Computed values

Formula  Space group  Functional  Average volume per atom [Å³/atom]  measured
AlCu  #11  HSE06  13.7  AlCu (C2/m): volume 14.03 Å³/atom (diffraction)